{"compound": "triclinic HgFe2As4O14", "space_group": "P-1", "method": "PBE+U", "highest spin magnetic moment among all atomic sites [Bohr magnetons]": 4.350}
{"compound": "trigonal ordered W0.5Mo0.5S0.75Se1.25", "space_group": "P3m1", "system": "ε_biax = -1% in the (0001) plane", "method": "HSE06@PBE", "calculated band-gap energy [eV]": 1.06}
{"compound": "trigonal MgCd4ZnS6", "space_group": "P3m1", "system": "ε_biax = -2.4% in the (10-10) plane", "method": "r2SCAN meta-GGA", "electron effective mass [m_0]": 0.19}
{"compound": "cubic ordered Hf0.25Zr0.75C", "space_group": "Pm-3m", "system": "ε_biax = +2.4% in the (110) plane", "method": "r2SCAN meta-GGA", "mean density of states in a window of roughly ±0.2 eV centred on EF [states/eV per atom]": 0.124, "strain energy [meV atom⁻¹]": 23.41, "half-trace of the in-plane stress tensor (compression negative) [GPa]": 11.64}
{"compound": "trigonal CdBeSSe", "space_group": "P3m1", "method": "DFT (PBE)", "volume per atom [Å³ per atom]": 21.5}
{"compound": "MnNbO4", "space_group": "I-4m2", "method": "vdW-DF-C09", "volume per atom [Å³ per atom]": 11.9}
{"compound": "rhombohedral ordered MgGe0.5Si0.5O3", "space_group": "R3", "system": "ε_biax = -2.4% in the (0001) plane", "method": "DFT (PBEsol)", "hole effective mass mh* harmonically averaged over directions [m_0]": 1.671, "strain energy [meV atom⁻¹]": 17.91, "half-trace of the in-plane stress tensor (compression negative) [GPa]": -12.85}
{"compound": "tetragonal YNbO4", "space_group": "P-4m2", "experiment": "YNbO4 (C2/c): volume 12.36 Å³/atom (diffraction)", "method": "DFT (PBEsol)", "volume per atom [Å³ per atom]": 11.2}
{"compound": "monoclinic Pd3PtGe2V2", "space_group": "Pm", "method": "DFT (PBEsol)", "density [g/cm^3]": 11.05, "mean nearest-neighbour distance [Å]": 2.594, "cell length a [Å]": 4.565, "cell length b [Å]": 4.405, "cell length c [Å]": 5.693, "interaxial angle β in the conventional cell [deg]": 91.02}
{"compound": "hexagonal MoW2N3", "space_group": "P-62c", "system": "ε_biax = +2% in the (11-20) plane", "method": "PET-MAD-S 1.6 (machine-learned potential)", "remark": "doubtful", "volume per atom [Å³ per atom]": 10.3}
{"compound": "orthorhombic LiVAsO5", "space_group": "Pnma", "system": "+1.5% uniaxial deformation along [100]", "method": "PBE+U", "highest spin magnetic moment among all atomic sites [Bohr magnetons]": 1.036}
{"compound": "CrPtS4", "space_group": "P2/m", "method": "rVV10", "minimum distance from Cr to its nearest neighbors [Å]": 2.391, "d_max from Cr to its first coordination shell [Å]": 2.403}
{"compound": "rhombohedral TiCrO3", "space_group": "R-3", "method": "DFT (PBEsol)", "magnetization M [μB/atom]": 0.44}
{"compound": "orthorhombic Ga3PAsSb", "space_group": "Imm2", "system": "ε_biax = +1% in the (001) plane", "method": "PET-OMat-S+D3(BJ) (machine-learned potential)", "volume per atom [Å³ per atom]": 24.1}
{"compound": "rhombohedral Mg2TiSiO6", "space_group": "R3", "system": "+1.6% (10-10) biaxial strain, out-of-plane dimension fixed", "method": "PET-MAD-S 1.6 (machine-learned potential)", "strain energy [meV atom⁻¹]": 6.384, "half-trace of the in-plane stress tensor (compression negative) [GPa]": 6.452}
{"compound": "monoclinic TaMo3S5Se3", "space_group": "Pm", "system": "-1.5% uniaxial deformation along [001]", "method": "PBE+D3(BJ)", "volume per atom [Å³ per atom]": 18.3}